Calculations on tetragonal CsN3 [I4/mcm] (no spin) with DFT-r2SCAN yield a formation energy of -0.2 eV/atom. As measured, CsN3 (I4/mcm) has a formation enthalpy of -0.0257 eV/atom. With DFT-HSE06, we obtain for BiTaCl8 [Pnma] a calculated band gap of 3.3 eV. Calculations on the Cs2HgSn (100) surface [I-4c2, tetragonal] with DFT-r2SCAN yield a work function of 1.7 eV. Calculations on VRhGa2 [P2_1, monoclinic] with DFT-r2SCAN yield a largest atomic moment of 1.94 μB, a magnetisation of 0.00 T, a size of the spin polarisation at Fermi level of 0.00 % and a lead of parallel spins over the best other order of -190 meV per magnetic atom. Calculations on ZnGa2ZrN4 [P3m1, trigonal] (without spin polarization) with DFT-r2SCAN yield a density of 6.17 g/cm³ and a cohesive energy of 4.87 eV/atom. Calculations on LaMnSiB3 [I4/mmm, tetragonal] with DFT-r2SCAN yield a magnetic moment of 0.0 μB/atom. With r2SCAN+U, we obtain for the (10-10) surface of MnO [P63/mmc] an ionization potential of 4.5 eV. Calculations on molybdenum mononitride [P2_12_12, orthorhombic] (without spin polarization) with DFT-r2SCAN yield a volume of 11 Å³/atom. Experiment gives MoN (P63mc) a volume of 10.01 Å³/atom (diffraction). With DFT-HSE06, we obtain for CoGeS3 [P42/mnm] a calculated band gap of 2.7 eV. Calculations on pekovite (SrSi2B2O8) with DFT-r2SCAN yield a formation energy of -3.0 eV/atom. Calculations on aluminium phosphate [P-6m2, hexagonal] with DFT-r2SCAN yield an electronic permittivity by r2SCAN of 2.58. In experiments on AlPO4 (P3221), the electronic permittivity is 2.32 (in the basal plane, optical value quoted from Weber's handbook). With r2SCAN+rVV10, we obtain for TiMn3RuP4 [P-1] a density of 6.25 g/cm³, an energy above competing phases of 82 meV/atom, a cohesive energy of 4.73 eV/atom and a states at Fermi level of 0.47 per eV per atom. Calculations on Sr3Tm2Si5 [Cmcm] with DFT-r2SCAN yield a formation energy of -0.6 eV/atom. Calculations on ZrTaV2Se6 [R3] with r2SCAN+rVV10 yield a magnetic moment of 0.0 μB/atom. Calculations on ScIrSbTe5 [P2_1/m, monoclinic] with DFT-r2SCAN yield a formation energy of -0.6 eV/atom. With r2SCAN+rVV10, we obtain for the cobalt bromide (012) surface [Pna2_1, orthorhombic] (remark: perhaps lowered by a distortion) a surface energy of 0.4 J/m2. With r2SCAN+rVV10, we obtain for Fr8Te3 [Pm-3m, cubic] a magnetic moment of 0.0 μB/atom. With DFT-PBEsol, we obtain for La3Pt2Au3Bi [P-62m, hexagonal] a formation energy of -0.9 eV/atom. Calculations on aluminum oxyiodide [Pca2_1, orthorhombic] with the RPA on formation and cohesion (on r2SCAN's orbitals) yield a formation energy by the RPA of -2.20 eV per atom and a cohesive energy by the RPA of 4.49 eV per atom. Calculations on Si4CN4 [Pna2_1, orthorhombic] with DFT-r2SCAN yield a formation energy of -1.0 eV/atom. Calculations on LiMoO2 [I4_1/amd, tetragonal] with r2SCAN+U yield a volume of 10 Å³/atom. With DFT-r2SCAN, we obtain for the CrMnFeC (310) surface [Pna2_1, orthorhombic] a surface energy of 2.3 J/m2. With r2SCAN+U, we obtain for Ca2V3O8 [C2/m, monoclinic] a shear modulus of 58 GPa and a Young's modulus of 151 GPa. With DFT-r2SCAN, we obtain for Mg2Rh5AlB2 [P4/mbm, tetragonal] a formation energy of -0.8 eV/atom.